DFT results

formula & symmetry & system & method & average volume per atom [A^3/atom] & observed \\
\hline
monoclinic Al$_{5}$Cu$_{2}$NiRh$_{2}$ & #8 & - & r2SCAN+rVV10 & 13.9 & - \\
hexagonal CHfIn$_{2}$ & #194 & - & BEEF-vdW & 19.0 & - \\
tetragonal Hf$_{3}$O$_{10}$Sr$_{4}$ & #139 & +1% biaxial strain in the (110) plane & MACE-MPA-0 (machine-learned potential) & 14.9 & - \\
cubic MnNb$_{6}$Tl & #200 & - & PBEsol & 17.1 & - \\
orthorhombic Al$_{4}$IrNi$_{2}$Rh & #25 & - & MACE-MPA-0 (machine-learned potential) & 12.9 & - \\
InTlCl6 & R-3 & - & r2SCAN & 25.6 & - \\
tetragonal CuPTe₃ & P4₂/mnm, No. 136 & -0.75% (001) biaxial strain & MACE-MPA-0 (machine-learned potential) & 29.2 & - \\
rhombohedral O$_{8}$SbTi$_{3}$Zn$_{2}$ & #166 & +1% biaxial strain in the (10-10) plane & PBEsol & 11.5 & - \\
4H-ZnS & P63mc & +1% uniaxial strain along [0001] & PBEsol & 19.3 & unstrained ZnS (4-layer polytype, P63mc): volume = 19.81 Å³/atom (diffraction) \\
tetragonal Bi$_{2}$Ca$_{2}$SeSr$_{2}$ & #139 & at 1 GPa & HSE06 & 35.0 & - \\
orthorhombic GePb$_{5}$Sn$_{2}$ & #38 & - & r2SCAN & 37.8 & - \\
tetragonal Au$_{2}$Ga$_{2}$Sr & #129 & - & PBEsol & 20.9 & - \\